When orthorhombic CuScS2 (#31) is calculated with GGA-PBE, the calculated min. direct gap is 0.710 eV. When CuScS2 (P3m1) is measured, the smallest direct gap is 2.3 eV (optical absorption).

We ran rev-vdW-DF2 on AlBNSb (P3m1) (remark: doubtful) and found that its average Fermi velocity is 9.095 10⁵ m/s.

When a 2D sheet of Hf2ZrS6 (-0.75% in-plane biaxial strain) is calculated with HSEsol, the EA is 5.10 eV.

We ran LDA on Ga2AlN3 (P3m1) (P3m1 order with 17% unlike pairs) and found that its E_form is -1.08 eV per atom.

We ran SCAN on orthorhombic IrNi2Cu (#47) and found that its net magnetization is 0.27 Bohr magnetons per atom.

We ran r²SCANh on rhombohedral TlAsS2 (#166) and found that its calculated min. direct gap is 1.053 eV. As measured, TlAsS2 (lorandite, P21/c) has a band gap of 2.25 eV (single crystal, polarized optical spectroscopy).

We ran vdW-DF on trigonal Sn3GeS4Se4 (#164) (remark: doubtful: the gap is so narrow that the bands may be inverted) and found that its effective mass of electrons is 0.14 m0.

We ran r²SCAN on trigonal Hg4Se3Te (#156) (lattice fixed to that of Cd4Se3Te) and found that its avg. NN distance r_NN is 2.683 Å and its average distance from the Hg site to its 4 nearest neighbors is 2.706 Å.

We ran HSE06@PBE on rhombohedral InAlN2 (#166) and found that its calculated min. direct gap is 3.533 eV. In experiments on Al0.5In0.5N (alloy, wurtzite, P63mc), the optical gap is 2.56 eV (film, sputtered on sapphire, degenerate n-type 10^20-10^21 cm-3, Burstein-Moss shifted).

We ran MACE-MPA-0+D3(BJ) (machine-learned potential) on trigonal WMoS3Se (#156) (-1.5% biaxial strain parallel to (0001)) and found that its cell volume per atom is 18.0 Å³/atom.

We ran PET-MAD-S 1.6 (machine-learned potential) on orthorhombic GaAl3As4 (#38) ((100) plane strained biaxially by +2.4%, remaining dimensions unchanged) and found that its lowest zone-center optical phonon frequency (negative if imaginary) is 70.90 cm-1.

When a sheet of HfSnS2Se2 (+3% biaxial strain in its plane) is calculated with GGA-PBE (remark: doubtful), the IP is 6.24 eV.

We ran revPBE+D3(BJ) on P-gold monobromide (ε_[100] = -0.75%, uniaxial) and found that its effective mass of electrons is 0.62 m0.

When rhombohedral Na2TaNbO6 (#148) (ε_[0001] = -2%, uniaxial) is calculated with PET-MAD-S 1.6 (machine-learned potential), the elastic strain energy is 3.039 meV/atom and the uniaxial stress (tension positive) is -4.086 GPa.

When trigonal Mg3Hg3S5Se (#156) is calculated with HSE06@PBE, the calculated energy band gap is 0.96 eV.

When rocksalt lanthanum phosphide (+3% biaxial strain parallel to (001)) is calculated with PET-OMAD-S (machine-learned potential), the elastic strain energy is 22.13 meV/atom and the mean biaxial stress (tension positive) is 4.219 GPa.

When monoclinic WMoS2Se2 (#8) (+1.6% strain along [010], no Poisson relaxation) is calculated with HSE06@PBE, the calculated energy band gap is 1.20 eV. In the lab, WMoS2Se2 (alloy, P63/mmc) shows an optical gap of 1.74 eV (nanostructure, UV-Vis absorbance).

When trigonal Sn4Si4C5Ge3 (#156) is calculated with r²SCAN, the electronic density of states near the Fermi level (within about 0.4 eV) is 0.171 states/eV per atom.

When wurtzite InP (P63mc) is calculated with BLYP+D3, the calculated energy band gap is 0.28 eV. As measured, InP (P63mc) has a band gap of 1.42 eV (nanostructure, 300 K, photoluminescence).

We ran GGA-PBEsol on hexagonal InAlO3 (#194) (ε_[0001] = +0.5%, uniaxial) and found that its cell length a is 3.251 Å, its c-axis length is 11.97 Å, its crystallographic density D_x is 5.756 g/cm³, its avg. NN distance r_NN is 1.942 Å, its minimum first-shell distance around In is 2.176 Å and its longest In–neighbour distance in the first coordination sphere is 2.176 Å.

We ran GGA-PBEsol on tetragonal CdNiCl4 (#82) (lattice fixed to that of CdZnCl4) and found that its avg. NN distance r_NN is 2.262 Å and its average distance from the Ni site to its 4 nearest neighbors is 2.219 Å.

When Sn3PtSe8 (P-3m1) is calculated with LDA, the E_form is -0.36 eV per atom.

We ran PBE+D3(BJ) on trigonal SnBiF (#156) and found that its cell volume per atom is 21.7 Å³/atom.

When As3InO4Se2 (Amm2) is calculated with GGA-PBEsol, the cell volume per atom is 14.7 Å³/atom.

We ran GGA-PBE on tetragonal Cd3SnTe4 (#123) (remark: doubtful) and found that its electronic density of states near the Fermi level (within about 0.4 eV) is 0.268 states/eV per atom.

We ran GGA-PBE on NiAu2O4 (I41/a) (-1% biaxial strain in the (001) plane) and found that its ε_zz (z normal to the (001) plane) is 0.968 %.

When rhombohedral MgLa2MoO6 (#148) is calculated with HSEsol, the net magnetization is 0.20 Bohr magnetons per atom.

When hexagonal TaNbVN3 (#174) is calculated with PET-OMat-S (machine-learned potential), the E_form is -1.02 eV per atom.

When trigonal Cd4Mg2SeS5 (#156) is calculated with GGA-PBEsol, the cell volume per atom is 24.5 Å³/atom.

We ran GGA-PBEsol on rhombohedral YInAl2O6 (#155) (remark: without LO-TO splitting) and found that its ω_max(Γ) is 742 cm-1.

We ran LDA on tetragonal La2FeAlO6 (#123) and found that its electronic density of states near the Fermi level (within about 0.2 eV) is 0.252 states/eV per atom, its spin polarisation near the Fermi level is -58.35 % and its max. atomic spin moment m_s is 2.029 μ_B.

When cubic platinum(IV) sulfide (PtS2) (#205) is calculated with r²SCAN, the calculated energy band gap is 0.00 eV. In the lab, PtS2 (P-3m1) shows a band gap of 0.95 eV.